Calculations on AlCu (R-3m, #166) with WC yield a volume of 13.4 Å^3/atom. Experiment gives AlCu (C2/m) a volume of 14.03 Å³/atom (diffraction).
Calculations on delta-TiH2 (Fm-3m, #225) ((001) biaxial strain, ε = +1%) with GGA-PBE yield a volume of 7.2 Å^3/atom. When unstrained TiH2 (Fm-3m) is measured, the volume is 7.25 Å³/atom (diffraction).
Calculations on rutile ZnF2 (P42/mnm) (at 9 GPa) with GGA-PBEsol yield a volume of 10.8 Å^3/atom. Measurements on ZnF2 (P42/mnm) at ambient pressure find a volume of 11.56 Å³/atom (diffraction).
With LDA, we obtain for HfMo3N4 (P-6m2, #187) a volume of 10.0 Å^3/atom.
Calculations on Ruddlesden-Popper Sr2TiO4 (I4/mmm, #139) ((001) biaxial strain, ε = -1%) with PET-MAD-S 1.6 (machine-learned potential) yield a volume of 13.4 Å^3/atom. As measured, unstrained Sr2TiO4 (I4/mmm) has a volume of 13.58 Å³/atom (diffraction).
With PET-OMat-S (machine-learned potential), we obtain for T2-MgAl2C2 (under 4 GPa) a volume of 11.2 Å^3/atom. Experiment gives MgAl2C2 (P-3m1) at ambient pressure a volume of 11.49 Å³/atom (298 K, diffraction).
With GGA-PBEsol, we obtain for Sr4Cl7F (P-43m, #215) a volume of 26.3 Å^3/atom.
Calculations on face-centered cubic Ir with LDA yield a volume of 13.8 Å^3/atom. In the lab, Ir (Fm-3m) shows a volume of 14.15 Å³/atom (diffraction).
With GGA-PBEsol, we obtain for V3W (Fm-3m, #225) a volume of 13.6 Å^3/atom.
With GGA-PBEsol, we obtain for layered LiNbO2 (under 16 GPa) a volume of 8.6 Å^3/atom. Experiment gives LiNbO2 (P63/mmc) at ambient pressure a volume of 9.66 Å³/atom (diffraction).
Calculations on alpha-Sn (uniaxial strain ∥ [111]: -1%) with r²SCAN yield a volume of 35.2 Å^3/atom. Experiment gives unstrained Sn (Fd-3m) a volume of 34.19 Å³/atom (diffraction).
With PBEsol+D3(BJ), we obtain for brucite (MgH2O2) (under 3 GPa) a volume of 7.3 Å^3/atom. As measured, MgH2O2 (P-3m1) at ambient pressure has a volume of 8.15 Å³/atom (diffraction).